Pb2Ta15O32 [R-3] was studied in MACE-MPA-0 (machine-learned potential) (remark: doubtful: the cell is unstable against strain in DFT), where its bulk modulus equals 120 GPa.
A (1 0 0)-oriented surface of W₅Ag₃ [Immm, No. 71] (8.3 Å slab) was studied in GGA-PBEsol, where its surface energy equals 2.71 J/m².
Pb on the Sn site in wurtzstannite Cu₂ZnSnS₄ (on 1 of 4 sublattice sites) was studied in DFT-LDA (remark: doubtful: it includes the strain energy of another functional's geometry), where its substitution energy equals 0.90 eV.
VNi₂Ga [Fm3̄m, No. 225] was studied in r²SCAN, where its lattice constant a equals 5.741 Å, its density equals 8.356 g/cm³, its mean distance to the nearest neighbour equals 2.486 Å and its shortest distance between two atoms equals 2.486 Å. When it is measured, a = 5.806 Å (diffraction).